caesium chloride in P63/mmc, #194 by DFT (PBEsol) (remark: without LO-TO splitting) -> highest zone-center phonon 110 cm-1 [expt.: CsCl (Pm-3m): highest zone-centre phonon 101 cm⁻¹ (film, far-infrared transmission)]
HfZr4S10 in R-3m by MACE-MPA-0 (machine-learned potential) -> lowest optical phonon at the zone centre (negative if imaginary) 37.54 cm⁻¹
Fe2PtNi9 in P4/mmm, +2% biaxial strain in the (001) plane by vdW-DF-C09 -> magnetic moment 0.9 μB/atom
germanium(II) sulfide, 2D sheet, under an in-plane biaxial strain of -1.2% by DFT (PBE) -> hole mass (harmonic mean over directions) 0.353 m_e, energy relative to the unstrained cell 1.818 meV/atom, mean in-plane stress, positive in tension -0.601 N/m
Sb7GaAs8 in Pm, #6 by PBE+D4 -> density of states within about 0.4 eV of the Fermi level 0.275 states/eV per atom
Au5PdSn2 in Pmm2 by SevenNet-l3i5 (machine-learned potential) (remark: doubtful: it relaxed to a cell whose proportions differ from the given one's by over 8%) -> volume 19 Å³/atom
ZrFe6Ge6 in P6/mmm by r2SCAN meta-GGA -> density of states within about 0.4 eV of the Fermi level 0.477 states/eV per atom, spin polarisation near the Fermi level -18.39 %, largest spin moment on one atom 2.518 μB [expt.: ordered moment 1.96 μB (for Fe, 2 K, powder neutron diffraction)]
ordered K0.4Na0.6F in I4/mmm, #139 by HSE06 hybrid DFT -> theoretical band gap 8.0 eV
MgZn2-type ScOs2 by DFT (PBE) -> volume 17 Å³/atom
mercury(II) telluride in F-43m, #216 by DFT (PBE) -> shear modulus (Hill average) 12.42 GPa, Young's modulus (Hill average) 33.27 GPa, elastic constant C11 43.65 GPa, elastic constant C12 29.78 GPa, elastic constant C44 18.36 GPa, Poisson's ratio (Hill average) 0.339 [expt.: shear modulus 14.7 GPa, Young's modulus 39.4 GPa (290 K, Hill average from single-crystal stiffnesses), C11 53.86 GPa (single crystal, 290 K, ultrasonic), C12 36.6 GPa (cubic), C44 20.4 GPa (single crystal, 290 K), Poisson's ratio 0.344 (isotropic average of measured elastic constants)]
Ge9Si5 in R3m, #160, -0.8% (0001) biaxial strain by DFT (PBE) -> volume 22 Å³/atom
LaLuTa2O8 in C2, #5 by DFT (PBEsol) -> formation energy -3.2 eV/atom
Tl4AsF in R-3m, #166 by PBE+D3(BJ) -> theoretical band gap 0.0 eV
NiFe in Fmmm, #69, -2% [100] uniaxial strain by EAM (force field) -> energy relative to the unstrained cell 2.449 meV/atom, uniaxial stress, positive in tension -3.595 GPa
β-trisilicon tetranitride by PBE0@PBE -> theoretical smallest direct gap 6.669 eV [expt.: Si3N4 (cubic spinel, Fd-3m): band gap 4.8 eV (powder, soft X-ray absorption and emission spectroscopy)]
Ag3SCl in R3, #146 by rSCAN -> electron effective mass 0.24 m_e
HfMoS2Te2 in P3m1, #156, -1.6% (0001) biaxial strain by DFT-LDA -> density of states within about 0.2 eV of the Fermi level 0.443 states/eV per atom
FeCl3, sheet by HSE03 -> theoretical smallest direct gap 2.773 eV, largest spin moment on one atom 4.088 μB
ordered Sn0.25Si0.75 in Pmma, #51, +4.5% [010] uniaxial strain, lateral dimensions fixed by DFT (PBE) -> mean distance to the nearest neighbour 2.465 Å, shortest distance from Si to its first shell of neighbours 2.412 Å, longest distance from Si to its first shell of neighbours 2.625 Å
cubic perovskite strontium titanium oxide, +2% (111) biaxial strain by PBE+D2 (remark: without LO-TO splitting) -> highest zone-center phonon 513 cm-1 [expt.: unstrained SrTiO3 (cubic perovskite, Pm-3m): highest zone-centre phonon 546 cm⁻¹ (earlier experimental reports)]
Ti3N2O3 in Cm, #8, -1% (010) biaxial strain by DFT (PBE) (remark: doubtful) -> hole mass (harmonic mean over directions) 1.305 m_e
Pd in Fm-3m by DFT (PBE) -> volume 15 Å³/atom [expt.: volume 14.71 Å³/atom (diffraction)]
hexagonal dipalladium silicide, -2% (0001) biaxial strain by r2SCAN meta-GGA -> density of states within about 0.2 eV of the Fermi level 0.218 states/eV per atom, energy relative to the unstrained cell 6.198 meV/atom, mean in-plane stress, positive in tension -3.206 GPa
MoWSSe3 in P3m1, -3% uniaxial strain along [0001] by rev-vdW-DF2 -> volume 19 Å³/atom